Computed values

Within GGA-PBEsol, Ru₃Nb (0001) (No. 194) (t_film = 6.5 Å) is found to have a work function of 4.70 eV.

GaMn₂Ge (110) (No. 107) (t_film = 5.7 Å) was studied in HSE03, where its work function equals 4.12 eV.

Within AM05, the (100) surface of Cs2RbNbOF5 (I4mm) (6.6 Å film) is found to have a work function of 0.47 eV.

Within r²SCAN, a (100) film of Sc2Pt5Zn (about 8 Å thick (on the ordered crystal's own axes), with Rh for the outermost Pt) is found to have a work function of 3.95 eV.

Mn₄MoV₅ (110) (No. 123) (t_film = 8.1 Å) was studied in r²SCAN+rVV10, where its work function equals 4.88 eV.

MnAsSe (001) (No. 14) (t_film = 5.3 Å) was studied in HISS (remark: doubtful: this k-mesh is coarse for a metal), where its work function equals 4.93 eV.

A (11-20) film of MgYAu4Zn2 (about 9 Å thick) was studied in GGA-PBEsol, where its work function equals 4.29 eV.

RuMo₂V₃ (110) (No. 123) (t_film = 4.3 Å) was studied in GGA-PBEsol, where its work function equals 4.58 eV.

NiAs-type niobium monosulfide (10-10) (t_film = 8.5 Å) was studied in mBEEF, where its work function equals 4.22 eV.

A sheet of TaTe2 (R3m) (2 layers) was studied in r²SCAN+D3(BJ), where its work function equals 5.05 eV.

Within r²SCAN, a film, in (001) orientation, of manganese disilicide (approximately 15 Å thick, with Ge on the outermost Si sites) (remark: doubtful) is found to have a work function of 4.96 eV.

Within MVS, the (101) surface of WMo4Si3 (I4/mcm) (8.7 Å film) is found to have a work function of 4.43 eV.

SnIrSc (10-10) (No. 189) (t_film = 6.5 Å) was studied in r²SCAN, where its work function equals 3.93 eV.

Ge₃SiC₄ (010) (No. 8) (t_film = 16.3 Å) was studied in GGA-PBEsol, where its work function equals 4.79 eV.

Pd₂Ta (010) (No. 71) (t_film = 9.6 Å) was studied in GGA-PBEsol, where its work function equals 4.63 eV.

Within r²SCAN, In₂RhMg (001) (No. 63) (t_film = 8.4 Å) is found to have a work function of 3.84 eV.

AuV (100) (No. 11) (t_film = 8.2 Å) was studied in HSE, where its work function equals 4.45 eV.

PtV₁₁ (001) (No. 71) (t_film = 18.7 Å) was studied in HSEsol, where its work function equals 4.92 eV.

Within r²SCAN+D3(BJ)-ATM, CuAg₈ (001) (No. 2) (t_film = 6.1 Å) (remark: doubtful) is found to have a work function of 4.16 eV.

Within r²SCAN, a neutral vacancy on the gallium sublattice (V_Ga) (next to 1 In, 2 Se and 1 Te) in a sheet of GaIn₂TeSe₂ (36-atom supercell) (remark: doubtful) is found to have a work function of 5.73 eV.

The (100) surface of ZrMnPt2 (I-4m2) (7.8 Å film) was studied in r²SCAN, where its work function equals 4.38 eV.

A neutral Se-on-Ni antisite (10-fold site) in a sheet of Ni5AlSe2 (32-atom cell) was studied in DFT-LDA (remark: doubtful), where its work function equals 4.89 eV.

Co₄Ir₃ (010) (No. 2) (t_film = 10.4 Å) was studied in GGA-PBEsol, where its work function equals 5.07 eV.

Within DFT-LDA, α-iron disilicide (101) (t_film = 11.9 Å) is found to have a work function of 4.77 eV. In experiments on FeSi2 (Cmce), the work function is 4.7 eV (film, ultraviolet photoelectron spectroscopy).